DFT results

Crystal; Symmetry; Case; Method; Remark; Result; lab value
ordered Hf₀.₅Zr₀.₅RuSb; P-4m2, no. 115; [110] axis strained uniaxially by +2.4%; GGA-PBEsol; -; lowest optical phonon at the zone centre (negative if imaginary) 88.76 cm⁻¹; -
Ag1 As2 Ga3 Se2; P-4m2, no. 115; -; r²SCAN; -; "density 5.439 g/cm³; mean distance to the nearest neighbour 2.471 Å; lattice constant a 3.993 Å; lattice constant c 11.97 Å; mean distance from the Ga site to its 4 nearest neighbours 2.448 Å"; -
ordered MgS₀.₅Se₀.₅; R-3m, no. 166; -; HSE06+BSE; -; refractive index at 589 nm with excitons 2.639; -
4H-SnS₂; P6₃mc, no. 186; [11-20] axis strained uniaxially by -2.4%; TASK; -; computed band gap 2.00 eV; unstrained SnS2 (4-layer polytype, P63mc): band gap = 2.22 eV (optical absorption)
TlSe-type TlInTe₂; -; 1.5 GPa; GGA-PBEsol; without LO-TO splitting; highest zone-center phonon frequency 187 cm-1; -
Cl4 In2 Mg1; C2/m, no. 12; -; DFT-LDA; without LO-TO splitting; highest zone-center phonon frequency 321 cm-1; -
Co2 Pt1 Sc1; P4/mmm, no. 123; 10 GPa; r²SCAN; -; "lattice constant a 3.661 Å; lattice constant c 3.991 Å; density 11.11 g/cm³; mean distance to the nearest neighbour 2.589 Å; mean distance from the Co site to its 12 nearest neighbours 2.668 Å"; -
Zr3Zn; Pm-3m; -; HSE; -; "density of states within about 0.2 eV of the Fermi level 0.716 states/eV per atom; shear modulus (Hill average) 49.25 GPa; Young's modulus (Hill average) 126.1 GPa; elastic constant C11 148.6 GPa; elastic constant C12 69.17 GPa; elastic constant C44 56.87 GPa"; -
Be2 Bi3 Ge2 P1; C2, no. 5; -; PET-OMat-S (machine-learned potential); -; bulk modulus 50 GPa; -
ordered Pb₂SnSTe₀.₅Se₁.₅; C2, no. 5; -; GGA-PBEsol; doubtful: it relaxed to a cell whose proportions differ from the given one's by over 8%; "highest zone-centre vibration of the computed cell 181.5 cm⁻¹; energy of mixing from Pb2SnSSe2 and Pb2SnSTe2 in the Imm2 structure 8.101 meV/atom"; -
AgPdP; F-43m; -; HSE12s; -; bulk modulus 120 GPa; -
As1 Nb1 P2 Ta2; Amm2, no. 38; -; HSE; without LO-TO splitting; highest zone-center phonon frequency 384 cm-1; -